Calculated properties

formula  symmetry  system  theory  remark  result  experiment
monoclinic Rb4NaVWO4F8  Cm, No. 8  -  r2SCAN+rVV10  -  bulk modulus B_0 29 GPa  -
tetragonal BaCd17Zn18Se36  I-42m, No. 121  -  HSEsol  -  total magnetic moment per atom 0.0 μB/atom  -
La2Fe14B  P42/mnm  -  r2SCAN meta-GGA  -  formation energy from the elements 0.0 eV per atom  -
Ir2AgAs2Cl  I4/mmm  -  r2SCAN meta-GGA  -  bulk modulus B_0 70 GPa  -
rhombohedral CsSc4Zr2N7  R-3m, No. 166  -  r2SCAN meta-GGA  -  average volume per atom 13 A^3/atom  -
cubic Tl4MoO5  P213, No. 198  -  r2SCAN meta-GGA  -  formation energy from the elements -1.3 eV per atom  -
Ni2In-type MnPtGa  -  elements: metals  r2SCAN meta-GGA  -  formation energy of the most stable exchange antisite pair 1.27 eV  -
monoclinic TiSi2O6  C2/c, No. 15  -  r2SCAN meta-GGA  -  average volume per atom 12 A^3/atom  -
monoclinic MgZr7TaAl2Pb4N4  Pm, No. 6  -  r2SCAN meta-GGA  -  average volume per atom 19 A^3/atom  -
monoclinic InTi4N5  C2/m, No. 12  -  r2SCAN meta-GGA  -  total magnetic moment per atom 0.0 μB/atom  -
orthorhombic AgAuSc2O4  Pbcm, No. 57  (100) facet  r2SCAN+rVV10  -  surface energy σ 1.3 J/m2  -
Pt4Al  I4/m  -  r2SCAN meta-GGA  -  rigidity modulus 49 GPa; Young's modulus 137 GPa  -
rhombohedral Sc2ZrWRu4  R-3m, No. 166  (01-15) facet  DFT-LDA  -  surface energy σ 2.7 J/m2  -
orthorhombic TiO(CO3)  P212121, No. 19  -  r2SCAN meta-GGA  -  formation energy from the elements -2.3 eV per atom  -
AlPH4Cl4  Pnma  -  r2SCAN+rVV10  -  computed E_g^dir 5.85 eV  -
trigonal ScHfN2  P-3m1, No. 164  -  r2SCAN meta-GGA  -  rigidity modulus 141 GPa; Young's modulus 350 GPa  -
tetragonal KMgAs  P4/nmm, No. 129  -  HSE06+D3  -  computed E_g^dir 2.35 eV; computed SOC-corrected band gap 2.20 eV; density 3.07 g/cm³; E_compound − E_competing phases -135 meV per atom  -
tetragonal LuZnGaO4  P4122, No. 91  (110) facet  r2SCAN meta-GGA  -  surface energy σ 1.1 J/m2  -
tetragonal ordered Zr2Si2AsSe0.5S0.5  P4mm, No. 99  -  r2SCAN meta-GGA  -  rigidity modulus 87 GPa; Young's modulus 211 GPa  -
cubic Y6Ni16Si7  Fm-3m, No. 225  -  r2SCAN meta-GGA  -  average volume per atom 14 A^3/atom  -
Mo2Se3S  R3m  -  r2SCAN meta-GGA  -  total magnetic moment per atom 0.0 μB/atom  -
half-Heusler ZrRuSb  -  -  r2SCAN meta-GGA  -  density 8.29 g/cm³; E_compound − E_competing phases 60 meV per atom; cohesive energy per atom 5.51 eV per atom; density of states at the Fermi level 1.32 per eV per atom  -
rhombohedral ScWN3  R3c, No. 161  -  HSE06 with spin-orbit coupling  -  computed E_gap 2.3 eV  -
tetragonal perovskite SrNbO3  I4/mcm, No. 140  -  r2SCAN meta-GGA  -  average volume per atom 13 A^3/atom  SrNbO3 (Pnma): volume = 13.07 Å³/atom (diffraction)
MgZnSi2N4  Pc  -  r2SCAN+rVV10  -  density 4.04 g/cm³; E_compound − E_competing phases -3 meV per atom; cohesive energy per atom 5.26 eV per atom  -
GaSb  -  (110) facet  r2SCAN+rVV10  -  surface energy σ 0.7 J/m2  -
triclinic K5Li3BaMgNi2As4S4  P-1, No. 2  -  HSE06 hybrid DFT  -  computed E_g^dir 1.59 eV; computed SOC-corrected band gap 1.59 eV  -
monoclinic K2Mo2O7  C2/m, No. 12  (021) facet  r2SCAN meta-GGA  perhaps lowered by a distortion  surface energy σ 0.2 J/m2  -
cubic TbCu4Cd  F-43m, No. 216  -  r2SCAN meta-GGA  4f levels left out  computed E_gap 0.0 eV  -
orthorhombic Sc6HfZr2  Amm2, No. 38  -  DFT (PBEsol)  -  rigidity modulus 40 GPa; Young's modulus 101 GPa  -
CsTlTe2  I4/mcm  -  r2SCAN+rVV10  -  average volume per atom 39 A^3/atom  -
triclinic Y8AlSi2O16(AsO4)  P1, No. 1  species: O2  r2SCAN meta-GGA  -  energy required to liberate one O2 molecule 4.84 eV per molecule; first-step weight loss due to O2 release 3.4 %  -